Simulation summary

La2O2Te (No. 139); optB86b-vdW; V/N 22.0 Å³ per atom; vs expt.: volume 22.26 Å³/atom (diffraction)
L12 TaRh3; PET-OMATPES (a learned potential that was trained on r2SCAN), at its own relaxed structure and not DFT's; ΔH_f -0.64 eV atom⁻¹
BiMg2VO6 (Pnma); r2SCAN+D4; cell parameter a 12.175 Å; b lattice parameter 5.437 Å; c-axis length 7.886 Å
UN (No. 225); vdW-DF-cx; ΔH_f -1.45 eV atom⁻¹; vs expt.: formation enthalpy -290.8 kJ/mol, or -1.507 eV/atom (298.15 K, National Bureau of Standards selected thermochemical value)
zinc-blende AgI; revPBE; cell parameter a 6.747 Å; vs expt.: a = 6.496 Å (miersite, sphalerite type, 298 K, X-ray diffraction)
Sr2YTaO6 (No. 14); r2SCANh; V/N 14.0 Å³ per atom; vs expt.: volume 14.04 Å³/atom (293 K, diffraction)
rock-salt BaSe; rev-vdW-DF2; bulk elastic modulus 39 GPa; vs expt.: bulk modulus 41.5 GPa
mullite-type Bi2Ga4O9; r2SCAN+D3; elastic stiffness constant C33 226 GPa; elastic stiffness constant C44 69.4 GPa; elastic stiffness constant C66 78.7 GPa
perovskite EuMnO3; r²SCAN; ΔH_f -2.77 eV atom⁻¹
Bi2MnTe4 (R-3m); vdW-DF-cx (remark: in its own antiferromagnetic order); net magnetic moment μ 0.00 μB per atom
spinel Ni3S4; vdW-DF3-opt2; ΔH_f -0.48 eV atom⁻¹; vs expt.: formation enthalpy -301.1 kJ/mol, or -0.4458 eV/atom (298.15 K, assessed value in thermochemical tables)
cubic Laves phase GdAl2; BLYP; elastic stiffness constant C33 137 GPa; elastic stiffness constant C44 44.0 GPa; elastic stiffness constant C66 44.0 GPa; vs expt.: C44 64.61 GPa (4 K, measured elastic constants)
infinite-layer LaNiO2; GGA-PBEsol; spin moment at the Ni site 0.58 μB
BiMn2O5 (Pbam); LDA; static dielectric constant ε_0 31.7
B2 TlBr; r²SCAN; ΔH_f -0.97 eV atom⁻¹; vs expt.: formation enthalpy -172.7 kJ/mol (298 K)
alunite (KAl3(SO4)2(OH)6); optB88-vdW; V/N 9.4 Å³ per atom; vs expt.: volume 9.42 Å³/atom (diffraction)
rutile ZnF2 (No. 136); HSEsol; computed direct band gap 6.08 eV; vs expt.: band gap 7.0 eV
zincblende MgS, r2SCAN-optimized structure; HLE17; computed direct band gap 4.70 eV
Na2MoO4 (Fd-3m); r2SCAN0; ΔH_f -2.19 eV atom⁻¹; vs expt.: formation enthalpy -368 kcal/mol, or -2.28 eV/atom (298 K)
KClO4 (Pnma); revPBE; ΔH_f -0.50 eV atom⁻¹; vs expt.: formation enthalpy -433 kJ/mol, or -0.748 eV/atom (orthorhombic)
rhombohedral AgTaO3 (No. 161); LDA; ΔH_f -2.24 eV atom⁻¹
zinc-blende AlP, r2SCAN-optimized structure; G0W0 from r2SCAN; computed band gap E_g 2.65 eV; vs expt.: band gap 2.45 eV (300 K, indirect absorption edge)
scheelite-type BaMoO4 (I41/a); LDA; computed direct band gap 4.05 eV; vs expt.: optical gap 4.47 eV (scheelite, powder, ball-milled 30 min at 850 rpm, crystallite size 27 nm, UV-Vis absorption)
LiYF4 (No. 88); revPBE+D3; P-wave velocity 5.59 km s⁻¹; transverse sound velocity 2.87 km s⁻¹; T_Debye 413 K